ordered MgZnNI0.5Br0.5 [Pbca] was studied in r2SCAN+rVV10, where its volume equals 19.5 Å³ per atom.

Within DFT-r2SCAN, KSrBi [Pnma] is found to have a volume of 42.0 Å³ per atom.

AuZn2 [P-62m] was studied in DFT-r2SCAN, where its volume equals 15.7 Å³ per atom.

Within r2SCANh, Tl2CdTe2 [Ibam] is found to have a volume of 36.3 Å³ per atom.

In experiments on Sr2FeMoO6 (I4/mmm), the volume is 12.28 Å³/atom (diffraction). SFMO (Sr2FeMoO6) [I4/m] was studied in DFT-r2SCAN, where its volume equals 12.2 Å³ per atom.

chalcopyrite manganese germanium diphosphide was studied in DFT-r2SCAN, where its volume equals 20.6 Å³ per atom.

MgZrTc4 [P6_3mc] was studied in DFT-r2SCAN, where its volume equals 16.5 Å³ per atom.

HfNb5InSb [Pmm2] was studied in DFT-r2SCAN, where its volume equals 19.0 Å³ per atom.

Zn2TiGeN4 [I-4] was studied in DFT-r2SCAN, where its volume equals 11.7 Å³ per atom.

Measurements on MnS (Fm-3m) find a volume of 17.82 Å³/atom (diffraction). Within r2SCAN+rVV10, alpha-MnS [Fm-3m] is found to have a volume of 17.0 Å³ per atom.

PdPt3In4 [R3] was studied in r2SCAN+rVV10, where its volume equals 17.7 Å³ per atom.

Within r2SCAN+rVV10, Ge3Te4 [R-3m] is found to have a volume of 27.2 Å³ per atom.

In the lab, SbAsO4 (P21/m) shows a volume of 14.65 Å³/atom (diffraction). SbAsO4 [P2_1/m] was studied in r2SCAN+rVV10, where its volume equals 14.6 Å³ per atom.

In experiments on CaAlO(BO3) (Ccc2), the volume is 12.89 Å³/atom (diffraction). CaAlO(BO3) [C2/c] was studied in DFT-r2SCAN, where its volume equals 12.9 Å³ per atom.

Within DFT-r2SCAN, γ-MoC [P-6m2] is found to have a volume of 10.3 Å³ per atom.

Within DFT-PBEsol, PbThTeO6 [P212121] is found to have a volume of 14.8 Å³ per atom.

Measurements on Li3P (P63/mmc) find a volume of 14.63 Å³/atom (167 K, diffraction). Within r2SCAN+rVV10, Na3As-type lithium phosphide is found to have a volume of 14.5 Å³ per atom.

Within r2SCAN+rVV10, Ti6ZnAl2 [I4/mmm] (non-spin-polarized) is found to have a volume of 16.2 Å³ per atom.

PtGa4 [Im-3m] was studied in DFT-r2SCAN, where its volume equals 19.6 Å³ per atom.

RbPrSiSe4 [P21] was studied in r2SCAN+rVV10, where its volume equals 29.6 Å³ per atom.

Within r2SCAN+U, Lu2MoO6 [P321] is found to have a volume of 12.8 Å³ per atom.

Within DFT-r2SCAN, YTaRu4SnGe [P4/mmm] is found to have a volume of 16.1 Å³ per atom.

Within DFT-r2SCAN, CaMg3O4 [Pm-3m] is found to have a volume of 10.7 Å³ per atom.

As measured, Na3P (P63/mmc) has a volume of 23.32 Å³/atom (165 K, diffraction). sodium phosphide (Na3P) [Fm-3m] was studied in DFT-r2SCAN, where its volume equals 20.8 Å³ per atom.